TiC electrode on a bilayer dielectric of 1.8-nm-thick HfO2 and 0.7-nm-thick SiO2 with 3 nitrogen atom(s) in the oxygen plane and 4 aluminum atom(s) in the contact plane by our DFT code (PBE) => threshold voltage Vth -0.0418 V, log₁₀ of the gate current density Jg -2.43 A/cm², effective metal work function 4.16 eV, work of separation W_sep 5.86 J m-2
Li2PdH6 (space group Fm-3m) by r2SCAN+rVV10 => heat of formation -0.23 eV per atom
CdTe with 50% ZnTe, doped with 10^17.25 cm⁻³ Li, grown at 620 °C with anion share 1 by our DFT code (r2SCAN) (remark: in holes, at the solubility limit) => doping limit in cm⁻³ (log10) 20.09
(001) surface of Ge-containing Si at +2.7% strain and a relative Sb chemical potential of −0.48 eV by our DFT code (LDA) => specific surface energy 0.915 J m-2, clearing potential Δμ_clear -0.953 eV, averaged surface stress 0.324 N/m, distance from a phase boundary 0.44 eV
cubic Ba2ZrTiO6 (space group Fm-3m, cubic) by r2SCAN meta-GGA => density 6.16 g cm⁻³, formation energy with respect to competing phases 1 meV/atom, E_coh 6.65 eV per atom
monoclinic K2Cd2O3 (space group P2_1/c, monoclinic) by r2SCAN+rVV10 => magnetic moment 0.00 Bohr magnetons per atom
Ba5W2O11 (space group Immm) by r2SCAN+rVV10 => heat of formation -2.94 eV per atom
orthorhombic Pd3Bi2P (space group Cmc2_1, orthorhombic) by r2SCAN meta-GGA => magnetic moment 0.00 Bohr magnetons per atom
tetragonal KIr2P2 (space group I4/mmm, tetragonal) by DFT (PBE) => cell volume per atom 20.7 A^3/atom
tetragonal La2AsTe (space group P4/mmm, tetragonal) by DFT (PBE) => cell volume per atom 31.9 A^3/atom
rhombohedral K2CuRhCl6 (space group R-3, rhombohedral) by rev-vdW-DF2 => magnetic moment 0.00 Bohr magnetons per atom
beta-lead phosphate by r2SCAN meta-GGA => heat of formation -2.05 eV per atom; vs expt.: Pb3(PO4)2 (C2/c): formation enthalpy -620.3 kcal/mol (single crystal, 298 K)
tetragonal UCu4Al8 (space group I4/mmm, tetragonal) by r2SCAN meta-GGA => magnetic moment 0.00 Bohr magnetons per atom
Σ5(210) grain boundary of aluminum doped with two cobalt atoms by DFT (PBE) => interfacial energy of the grain boundary -0.479 J m-2, GB segregation energy -1.16 eV per solute, segregation energy ΔE_seg for the least favourably bound solute atom -1.32 eV, GB expansion δz 0.671 Å
tetragonal ScSF (space group P4/nmm, tetragonal) by r2SCAN meta-GGA => magnetic moment 0.00 Bohr magnetons per atom
PrCd3P3 (space group P63/mmc) by r2SCAN meta-GGA (remark: 4f moments left out) => magnetic moment 0.00 Bohr magnetons per atom
rhombohedral KCd2IO6 (space group R3, rhombohedral) by r2SCAN meta-GGA => cell volume per atom 14.3 A^3/atom
hexagonal TiMoN2 (space group P6_3/mmc, hexagonal), (10-10) facet by r2SCAN meta-GGA => E_vac − EF 3.68 eV
Si-face 3C-SiC(111) with mixed Br/H/OLi termination (1/3 ML each) under −2.3% strain by DFT (PBEsol) => reaction energy for surface grafting -0.853 eV per site
cubic ThTaN3 (space group Pm-3m, cubic) by r2SCAN meta-GGA => calculated band gap 0.40 eV
orthorhombic AgSe3I (space group Pmna, orthorhombic) by r2SCAN+rVV10 => magnetic moment 0.00 Bohr magnetons per atom
orthorhombic perovskite NaPaO3 by r2SCAN+rVV10 => magnetic moment 0.00 Bohr magnetons per atom
monoclinic CuAl2Te3Cl (space group Cm, monoclinic), (010) facet by HSE06, with the vacuum from r2SCAN+rVV10 => HSE06-calculated ionization energy (IE) 5.52 eV, electron affinity χ of the lowest-energy surface calculated with HSE06 3.40 eV
solid solution of 6 mol% GaSb in GaAs, Be-doped at a level of 10^19.28 cm⁻³, after growth at 590 °C with anion share 0.7 by our DFT code (r2SCAN) => log10 of the p-type carrier density in 1/cm³ 19.28, log10(compensating charge concentration [cm^-3]) 12.84, supersaturation expressed as a chemical potential difference -0.410 eV
trigonal Zr2CH (space group P3m1, trigonal) by r2SCAN meta-GGA => magnetic moment 0.16 Bohr magnetons per atom
orthorhombic PmIr3Si2 (space group Imma, orthorhombic) by r2SCAN meta-GGA => density 13.24 g cm⁻³, formation energy with respect to competing phases 16 meV/atom, electronic density of states at the Fermi level N(EF) 0.22 per eV per atom
rhombohedral ScAlCO (space group R-3m, rhombohedral) by r2SCAN+rVV10 => cell volume per atom 11.7 A^3/atom; vs expt.: volume 11.55 Å³/atom (293 K, diffraction)
aluminum-doped 4H-SiC with a doping concentration of 10^17.4 cm⁻³, grown at 1900 °C and anion share 0.8 by VASP (PBEsol with hybrid band edges) => log10 of the p-type carrier density in 1/cm³ 15.49, log10(compensating charge concentration [cm^-3]) 14.12, supersaturation expressed as a chemical potential difference -1.69 eV
suredaite (PbSnS3) by r2SCAN+rVV10 => magnetic moment 0.00 Bohr magnetons per atom
rhombohedral calcium hexafluoroplatinate (CaPtF6) (space group R-3, rhombohedral) by HSE06 hybrid DFT => calculated band gap 4.96 eV
zeolitic SiO2 (IZA code STF) under 1 bar at 320 K, 5% Cl2 in N2 by VASP (rev-vdW-DF2) => gas selectivity 184
LuZr3 (space group Pm-3m), (100) surface by DFT (PBE) => surface formation energy 1.28 J m-2